At the DFT (r2SCAN) level, a disordered solid solution of Sc0.5Y0.5AlO3 (space group Pnma, #62) shows a V/N of 9.8 A^3/atom.
At the DFT (r2SCAN) level, a disordered solid solution of Y0.75Sc0.25B2 (space group P6/mmm, #191) shows a V/N of 11.7 A^3/atom.
At the r²SCAN+rVV10 level, AgSbO(SeO3)2 (space group Cmcm) shows a V/N of 13.6 A^3/atom.
At the r²SCAN+rVV10 level, a random alloy of MoSe0.233Te1.767 (space group P63/mmc) shows a V/N of 25.2 A^3/atom.
At the r²SCAN+rVV10 level, a disordered solid solution of BaAgP0.233Sb0.767 (space group P63/mmc, #194) shows a V/N of 29.9 A^3/atom.
According to r²SCAN+rVV10, a random alloy of NbSe0.5S1.5 (space group P63/mmc) has a V/N of 20.3 A^3/atom.
According to DFT (r2SCAN), Co12Zr2P7 (space group P-6, #174) has a V/N of 11.4 A^3/atom.
As measured, Ag8Ca19N7 (Fm-3m) has a volume of 23.57 Å³/atom (diffraction). According to DFT (r2SCAN), Ag8Ca19N7 (space group Fm-3m, #225) has a V/N of 22.3 A^3/atom.